Simulation summary

- chalcopyrite magnesium germanium phosphide: the RPA on the volume (on PBEsol's orbitals) equilibrium volume V_0 within the random phase approximation (RPA) 21.81 Å³/atom
- hexagonal lanthanum fluoride (LaF3) (P6_3/mmc): PBE0 volume per atom 13.8 Å³/atom [expt.: volume 13.70 Å³/atom (diffraction)]
- GeTaS3 (P21/m): r²SCAN+rVV10 ΔE_f -0.80 eV/atom
- Cu3Pd2O5 (P42/m): DFT-r2SCAN maximum local magnetic moment 0.58 μ_B, volume magnetization μ_0M 0.00 T, energy of the lowest non-ferromagnetic order relative to the ferromagnetic state -40 meV per magnetic atom
- monoclinic antimony triiodide: r²SCAN+D4 mass density 4.91 g/cm^3, signed distance to the hull of all other phases (positive above) 25 meV per atom [expt.: SbI3 (rhombohedral, R-3): density 4.92 g/cm³ (298 K)]
- orthorhombic RbFe2Se2S (Cmcm): r²SCAN+rVV10 total magnetic moment per atom 0.00 μ_B/atom
- EuAu5 (P6/mmm): DFT-r2SCAN mass density 14.97 g/cm^3, signed distance to the hull of all other phases (positive above) -3 meV per atom, atomization energy per atom 3.69 eV/atom, DOS(E_F) 0.41 per eV per atom
- monoclinic LiCo2AsO6 (C2/m): DFT-r2SCAN mass density 4.89 g/cm^3, atomization energy per atom 4.61 eV/atom
- WZ gallium arsenide: DFT-HSE06 calculated minimum vertical gap between the valence and conduction bands 1.35 eV [expt.: GaAs (zincblende, F-43m): band gap 1.42 eV (297 K, earlier measurement quoted from literature)]
- monoclinic VReGe2As2 (P2_1/m): DFT-r2SCAN calculated band gap 0.00 eV
- Co2Ga2Ge (P-4c2): DFT-r2SCAN maximum local magnetic moment 0.82 μ_B, volume magnetization μ_0M 0.01 T, magnitude of the spin polarization at the Fermi level 53 %, energy of the lowest non-ferromagnetic order relative to the ferromagnetic state -9 meV per magnetic atom
- orthorhombic nickel disulfide (NiS2) (Pnnm), double counting: fixed, kelvin: 600: PBEsol+DMFT at 600 K with a fixed double counting, paramagnetic DMFT mass enhancement 1/Z 2.0, maximum single-axis long-lived local moment of the paramagnetic phase from DMFT 0.5 μ_B, largest DMFT instantaneous on-site magnetic moment (z component) 1.13 μ_B